Computed values

formula  symmetry  system  theory  remark  result  experiment
dinickel boride  I4/mcm  at 6 GPa  r2SCAN  -  volume 8.4 Å³/atom  Ni2B (I4/mcm) at ambient pressure: volume = 8.82 Å³/atom (diffraction)
Cu$_3$AgSi$_2$Se$_6$  P1  -  r2SCAN  -  hole mass (harmonic mean over directions) 0.740 m_e; highest zone-centre vibration of the computed cell 442.8 cm⁻¹; energy of mixing from Cu2SiSe3 and Ag2SiSe3 in the Cmc21 structure 6.651 meV/atom  -
MnS  Cmc21  on the lattice of MnSe  PBEsol  -  highest zone-centre vibration of the computed cell 261.5 cm⁻¹; largest spin moment on one atom 4.178 μB  unstrained MnS (α, Fm-3m): ordered moment = 5 μB (for Mn, low temperature, neutron diffraction)
TaIrRhAl  R3m  -  PBEsol  -  density 14.05 g/cm³; mean distance to the nearest neighbour 2.681 Å; lattice constant a 4.380 Å; lattice constant c 10.74 Å; mean distance from the Rh site to its 8 nearest neighbours 2.683 Å  -
HoCo3B2  P6/mmm  -  PBEsol  -  lattice constant a 4.929 Å; lattice constant c 2.970 Å; density 9.654 g/cm³; mean distance to the nearest neighbour 2.188 Å; shortest distance from B to its first shell of neighbours 2.057 Å; longest distance from B to its first shell of neighbours 2.057 Å  a = 5.026 Å (298 K)
Ni2MnCu  C2/c  -  LDA  not the ground state; doubtful: it includes the strain energy of another functional's geometry  formation energy 0.16 eV/atom  -
NbNi$_3$  Pmmn  -  PET-OMat-S (machine-learned potential)  -  volume 12.4 Å³/atom  volume = 12.32 Å³/atom (diffraction)
cotunnite hafnia  Pnma  biaxial ε$_∥$ = -1.2%, (001) plane  r2SCAN  -  energy relative to the unstrained cell 4.187 meV/atom; mean in-plane stress, positive in tension -5.760 GPa  -